First-principles data

Compound, System, Functional, Remark, Maximum zone-center phonon frequency (no LO-TO splitting) [cm-1], observed
RuOCl2, "sheet, +2% biaxial strain in its plane", PET-MAD-S 1.6 (machine-learned potential), without LO-TO splitting, 735, -
CsCl-type caesium iodide, -, PBEsol, without LO-TO splitting, 58, highest zone-centre phonon 63.71 cm⁻¹ (measured phonon dispersion)